Simulation summary

Compound	Symmetry	Functional	Volume [Å³/atom]	experiment
La6Fe9Al5	I4/mcm	r²SCAN	20.7	-
AgCd32Be7Te40	I-4	r2SCAN+rVV10	31.9	-
calcite-type VBO3	R-3c	HSE06	8.9	volume 8.64 Å³/atom (diffraction)
Y2ZnSe	Cmcm	r²SCAN	23.8	-